Crystal	Space group	Case	Theory	Remark	Result	measured
Ir3Fe	No. 221	-	DFT-PBEsol	doubtful	mean Fermi velocity 5.129 10⁵ m/s; largest spin moment on one atom 0.746 μB	-
SbBN2	P-6m2	on the lattice of AlBN2	r2SCAN+rVV10	doubtful	mean Fermi velocity 3.260 10⁵ m/s	-
WC	P63mc	-	DFT-PBE	doubtful	mean Fermi velocity 3.324 10⁵ m/s	-
MnCo3	P4/mmm	+1% biaxial strain in the (001) plane	DFT-PBEsol	-	mean Fermi velocity 2.040 10⁵ m/s; spin polarisation near the Fermi level -42.09 %; largest spin moment on one atom 2.969 μB; energy relative to the unstrained cell 1.526 meV/atom; mean in-plane stress, positive in tension 2.123 GPa	unstrained Co0.75Mn0.25 (alloy, Fm-3m): ordered moment 0.6 μB (for Co, average moment)
Bi2GaTl	No. 123	-1.6% [100] uniaxial strain	LAK	doubtful	mean Fermi velocity 6.313 10⁵ m/s; energy relative to the unstrained cell 0.743 meV/atom	-
Au2ClBr	No. 123	-	DFT-PBEsol	-	mean Fermi velocity 2.548 10⁵ m/s	-
AgNiAu2	No. 216	-	DFT (r2SCAN)	-	mean Fermi velocity 5.916 10⁵ m/s	-
NaAs	P4/mmm	-	PBEsol+SOC	-	mean Fermi velocity 11.05 10⁵ m/s	-
NbTaP2	No. 187	+2.25% biaxial strain in (0001), no Poisson relaxation	revPBE	-	mean Fermi velocity 3.608 10⁵ m/s	-
tungsten mononitride (WN)	No. 186	-	PW91	doubtful	mean Fermi velocity 3.867 10⁵ m/s	-
LuTl3	Pm-3m	on the lattice of LaTl3	WC	-	mean Fermi velocity 6.635 10⁵ m/s	-
CoNiO2	No. 166	ε_biax = +2.25% in the (0001) plane	DFT (r2SCAN)	-	mean Fermi velocity 3.865 10⁵ m/s; energy relative to the unstrained cell 9.787 meV/atom; mean in-plane stress, positive in tension 7.414 GPa	-
indium monoselenide (InSe)	No. 194	in the InTe lattice	DFT-PBE	doubtful	mean Fermi velocity 4.713 10⁵ m/s	-
AsTe	No. 194	from an initial WZ structure	DFT (r2SCAN)	-	mean Fermi velocity 5.840 10⁵ m/s; energy relative to the rocksalt structure 199.1 meV/atom	-
ZrSe	No. 194	in the ZrTe lattice	DFT (r2SCAN)	doubtful	mean Fermi velocity 3.113 10⁵ m/s	-
YGdTe2	No. 187	-	DFT-PBEsol	-	mean Fermi velocity 1.799 10⁵ m/s; largest spin moment on one atom 6.994 μB	-
GePb3	No. 115	-	DFT-PBE	doubtful	mean Fermi velocity 5.463 10⁵ m/s	-
NiRuSi2	No. 123	-	AM05	doubtful	mean Fermi velocity 4.811 10⁵ m/s	-
Co2FeSi	No. 225	ε_biax = +1% in the (001) plane	WC	-	mean Fermi velocity 2.566 10⁵ m/s; largest spin moment on one atom 2.699 μB	unstrained Co2FeSi (L2_1 full Heusler, Fm-3m): ordered moment 2.6 μB (for Fe, 300 K, XMCD at L2)
B1 lanthanum antimonide	-	-	DFT-PBE	-	mean Fermi velocity 6.031 10⁵ m/s	-
potassium triiodide (KI3)	No. 139	-	PBE+D3(BJ)	-	mean Fermi velocity 5.832 10⁵ m/s	-
SnCuO2	P4mm	-	r2SCAN+D3(BJ)	-	mean Fermi velocity 4.621 10⁵ m/s	-
MoWN2	No. 25	-	DFT-PBEsol	-	mean Fermi velocity 5.453 10⁵ m/s	-
tantalum nitride (TaN)	No. 194	-	LAK	doubtful	mean Fermi velocity 5.256 10⁵ m/s	-